Task: estimate the PET-MAD-S 1.6 (machine-learned potential) result for ZnCdO2 (Cm, #8) ((001) in-plane biaxial strain of -1%).
Answer: volume per atom 13.8 Å^3/atom

Q: What does PET-OMAD-S (machine-learned potential) give for SnZnPt2 (F-43m, #216) (external pressure of 4 GPa)?
A: The volume per atom is 15.8 Å^3/atom.

Task: estimate the r2SCAN+rVV10 result for MgCaCl4 (C2/m, #12) (C2/m site ordering, fraction of unlike pairs = 50%).
Answer: volume per atom 24.8 Å^3/atom

Q: What does GFN1-xTB (tight binding) give for WTi3C4 (R-3m) (+2% biaxial strain in the (0001) plane)?
A: The volume per atom is 9.8 Å^3/atom.

Task: estimate the DFT (LDA) result for GeBiSbS4 (R3m).
Answer: volume per atom 22.5 Å^3/atom

Q: What does PBE+D3(BJ) give for HfSn2S6 (P-3m1, #164)?
A: The volume per atom is 22.2 Å^3/atom.

When unstrained ZrGeO4 (I41/a) is measured, the volume is 10.41 Å³/atom (diffraction).
Q: What does DFT (r2SCAN) give for ZrGeO4 (I-4m2) (-1.5% biaxial strain in the (110) plane)?
A: The volume per atom is 12.3 Å^3/atom.

Task: estimate the MACE-MPA-0 (machine-learned potential) result for CuPt-ordered AlGaAs2 (R3m, #160) ([0001] axis strained uniaxially by -3%).
Answer: volume per atom 23.1 Å^3/atom